With N12, we obtain for Ni$_2$AgGe [P4/mmm] (remark: doubtful: it relaxed to a cell whose proportions differ from the given one's by over 8%) an electronic DOS in a window of about ±0.2 eV centered on the Fermi energy of 0.553 states/eV per atom and a ⟨v$_F$⟩ of 3.603 10⁵ m/s.
With GGA-PBEsol, we obtain for RhNiCuIn [F-43m] an electronic DOS in a window of about ±0.2 eV centered on the Fermi energy of 0.323 states/eV per atom, a ⟨v$_F$⟩ of 5.555 10⁵ m/s, a Hill shear modulus of 50.91 GPa, a VRH Young's modulus of 139.5 GPa, an elastic constant C$_{11}$ of 205.1 GPa and an elastic constant C$_{12}$ of 164.9 GPa.
Calculations on RuCoAl [Cmcm] ((001) in-plane biaxial strain of -1.6%) with r2SCAN+rVV10 yield an electronic DOS in a window of about ±0.2 eV centered on the Fermi energy of 0.680 states/eV per atom, a spin polarization P close to the Fermi level of -44.98 %, a largest local magnetic moment (spin contribution) of 2.045 μ_B, an energy relative to the unstrained structure of 8.473 meV/atom and an average in-plane stress (tensile positive) of -6.499 GPa.
Calculations on Ca$_2$Pt$_2$Ga [Immm] (at the lattice parameters of Ca$_2$Pt$_2$Sn) with HSE yield an electronic DOS in a window of about ±0.2 eV centered on the Fermi energy of 0.344 states/eV per atom.
Calculations on Hf4CB3 [P4/mmm] with LAK yield an electronic DOS in a window of about ±0.2 eV centered on the Fermi energy of 0.412 states/eV per atom.
With LDA, we obtain for CoAlSb [F-43m] an electronic DOS in a window of about ±0.2 eV centered on the Fermi energy of 0.449 states/eV per atom and a ⟨v$_F$⟩ of 6.422 10⁵ m/s.
Calculations on In$_3$Ga$_2$AsBi$_4$ [Imm2] with SCAN+rVV10 yield an electronic DOS in a window of about ±0.2 eV centered on the Fermi energy of 0.118 states/eV per atom.
With GGA-PBEsol, we obtain for TiTa3C2P2 [P3m1] (on the lattice of TiV3C2P2) an electronic DOS in a window of about ±0.2 eV centered on the Fermi energy of 0.228 states/eV per atom.
With GGA-PBEsol, we obtain for InSi$_2$ [R$\bar{3}$m] (at the lattice parameters of InGa$_2$) an electronic DOS in a window of about ±0.2 eV centered on the Fermi energy of 0.486 states/eV per atom, a ⟨v$_F$⟩ of 7.970 10⁵ m/s, an unscreened plasma energy averaged over polarisation directions of 6.822 eV, an ab-plane unscreened plasma frequency of 6.274 eV, a Drude plasma frequency for light polarized along c of 7.803 eV and a direction-averaged ρλ of 10.55 10⁻¹⁶ Ω m².
Calculations on AgCuN2 [C2/m] with LDA yield an electronic DOS in a window of about ±0.2 eV centered on the Fermi energy of 0.515 states/eV per atom and a ⟨v$_F$⟩ of 3.482 10⁵ m/s.
With LAK, we obtain for TiRuAl$_2$ [P$\bar{6}$m2] an electronic DOS in a window of about ±0.2 eV centered on the Fermi energy of 0.518 states/eV per atom and a ⟨v$_F$⟩ of 3.618 10⁵ m/s.
Calculations on PtPd$_2$Au [P4/mmm] (at the lattice parameters of PtPd$_2$Cu) with WC yield an electronic DOS in a window of about ±0.2 eV centered on the Fermi energy of 1.139 states/eV per atom and a ⟨v$_F$⟩ of 3.596 10⁵ m/s.
With HSEsol, we obtain for hcp Ag [P63/mmc] (-1% biaxial strain in the (11-20) plane) an electronic DOS in a window of about ±0.2 eV centered on the Fermi energy of 0.240 states/eV per atom, a ⟨v$_F$⟩ of 14.64 10⁵ m/s, an energy relative to the unstrained structure of 1.462 meV/atom and an average in-plane stress (tensile positive) of -1.622 GPa.
With rev-vdW-DF2, we obtain for VSi [P213] an electronic DOS in a window of about ±0.2 eV centered on the Fermi energy of 0.514 states/eV per atom.
Calculations on WRu$_4$Al$_3$ [I4/mmm] with PBEsol+SOC yield an electronic DOS in a window of about ±0.2 eV centered on the Fermi energy of 0.350 states/eV per atom.
With LDA, we obtain for Ir$_7$Rh [Fm$\bar{3}$m] an electronic DOS in a window of about ±0.2 eV centered on the Fermi energy of 0.977 states/eV per atom.
Calculations on ZnY$_2$ScN [P4/mmm] with vdW-DF2 yield an electronic DOS in a window of about ±0.2 eV centered on the Fermi energy of 0.769 states/eV per atom.
With HSE, we obtain for Ce$_3$GaN [Pm$\bar{3}$m] an electronic DOS in a window of about ±0.2 eV centered on the Fermi energy of 0.348 states/eV per atom, a spin polarization P close to the Fermi level of -0.77 % and a largest local magnetic moment (spin contribution) of 0.954 μ_B.
Experimentally, unstrained Co2B (tetragonal CuAl2-type, I4/mcm) has an ordered moment of 0.8 μB (for Co). Calculations on Co$_2$B [I4/mcm] (+1.6% biaxial (001) strain at constant perpendicular cell length) with r²SCAN yield an electronic DOS in a window of about ±0.2 eV centered on the Fermi energy of 0.517 states/eV per atom, a spin polarization P close to the Fermi level of -58.60 %, a largest local magnetic moment (spin contribution) of 1.476 μ_B, an energy relative to the unstrained structure of 8.898 meV/atom and an average in-plane stress (tensile positive) of 9.845 GPa.
Calculations on ZrRu2Sb [P4/mmm] with WC yield an electronic DOS in a window of about ±0.2 eV centered on the Fermi energy of 0.392 states/eV per atom and a ⟨v$_F$⟩ of 4.219 10⁵ m/s.
With r²SCAN, we obtain for Cu$_2$Ag$_2$SnSb [P4mm] an electronic DOS in a window of about ±0.2 eV centered on the Fermi energy of 0.293 states/eV per atom.
Calculations on In$_2$AlP$_2$Sb [P3m1] with r2SCAN+SOC yield an electronic DOS in a window of about ±0.2 eV centered on the Fermi energy of 0.020 states/eV per atom.
With HSE, we obtain for Ni$_3$Ag [Pm$\bar{3}$m] (at the lattice parameters of Ni$_3$In) an electronic DOS in a window of about ±0.2 eV centered on the Fermi energy of 0.636 states/eV per atom, a spin polarization P close to the Fermi level of -71.55 % and a largest local magnetic moment (spin contribution) of 0.837 μ_B.
Calculations on MoSbBi [I4/mmm] with rVV10 yield an electronic DOS in a window of about ±0.2 eV centered on the Fermi energy of 0.572 states/eV per atom.
Calculations on TaV$_2$S$_6$ [R$\bar{3}$] with r2SCAN+rVV10 yield an electronic DOS in a window of about ±0.2 eV centered on the Fermi energy of 0.464 states/eV per atom, a spin polarization P close to the Fermi level of 95.37 % and a largest local magnetic moment (spin contribution) of 1.422 μ_B.
With GGA-PBEsol, we obtain for Pt3CuAl2 [P3m1] (+1.2% biaxial strain in the (0001) plane) an electronic DOS in a window of about ±0.2 eV centered on the Fermi energy of 0.488 states/eV per atom, an energy relative to the unstrained structure of 3.564 meV/atom and an average in-plane stress (tensile positive) of 3.152 GPa.
With r²SCAN, we obtain for MoFeCoPb [F$\bar{4}$3m] an electronic DOS in a window of about ±0.2 eV centered on the Fermi energy of 0.898 states/eV per atom, a ⟨v$_F$⟩ of 2.049 10⁵ m/s, a spin polarization P close to the Fermi level of 62.00 % and a largest local magnetic moment (spin contribution) of 1.758 μ_B.
Calculations on WPtCu [P4/nmm] with HISS yield an electronic DOS in a window of about ±0.2 eV centered on the Fermi energy of 0.305 states/eV per atom.
With LDA (VWN), we obtain for SrPdAuSi$_2$ [I$\bar{4}$m2] an electronic DOS in a window of about ±0.2 eV centered on the Fermi energy of 0.455 states/eV per atom.
Calculations on NiAs-type SnCu [P6$_3$/mmc] ((10$\bar{1}$0) in-plane biaxial strain of -1.2%) with LDA yield an electronic DOS in a window of about ±0.2 eV centered on the Fermi energy of 0.327 states/eV per atom and a ⟨v$_F$⟩ of 11.67 10⁵ m/s.
Calculations on YTaAl$_4$ [F$\bar{4}$3m] (at the lattice parameters of ScTaAl$_4$) with r²SCAN yield an electronic DOS in a window of about ±0.2 eV centered on the Fermi energy of 0.267 states/eV per atom.
With PBEsol+SOC, we obtain for VPbO2 [R-3m] (+2% uniaxial strain along [11-20], other dimensions held) an electronic DOS in a window of about ±0.2 eV centered on the Fermi energy of 0.900 states/eV per atom, a largest local magnetic moment (spin contribution) of 1.678 μ_B and a largest magnitude of the atomic orbital moment μ$_L$ of 0.050 μ_B.